Al2 Cu1 Ni1 in Cmmm by LDA => density 5.316 g/cm³, mean distance to the nearest neighbour 2.432 Å, lattice constant a 4.891 Å, lattice constant b 8.414 Å, lattice constant c 8.026 Å, mean distance from the Ni site to its 10 nearest neighbours 2.440 Å
wurtzite CdS by PBE+D3(BJ) => volume 25.2 Å³/atom [experiment: volume = 25.12 Å³/atom (diffraction)]
ordered Ba<sub>0.5</sub>Sr<sub>0.5</sub>NbO<sub>3</sub> in Fm-3m by GGA-PBE => density of states within about 0.2 eV of the Fermi level 0.242 states/eV per atom
Nb2 Se3 in P2<sub>1</sub>/m, biaxially strained by -0.5% in the (001) plane by GGA-PBE => density of states within about 0.2 eV of the Fermi level 0.486 states/eV per atom, energy relative to the unstrained cell 0.479 meV/atom, mean in-plane stress, positive in tension -0.619 GPa
C2 Ta1 Ti1 in R-3m, uniaxial [1-100] strain of +1.6% by GGA-PBEsol => volume 10.6 Å³/atom
ordered Nb<sub>0.5</sub>Ta<sub>0.5</sub>C in R-3m, cell parameters taken from NbVC<sub>2</sub> by GGA-PBE => mean distance to the nearest neighbour 2.164 Å, mean distance from the Ta site to its 6 nearest neighbours 2.162 Å
WReO6 in Pmma, +2% uniaxial strain along [100] by GGA-PBEsol => longest distance from W to its first shell of neighbours 1.920 Å, mean transverse strain -0.687 %
orthorhombic GeSe, biaxially strained by -2% in the (100) plane by rVV10 => energy relative to the unstrained cell 5.945 meV/atom, mean in-plane stress, positive in tension -2.010 GPa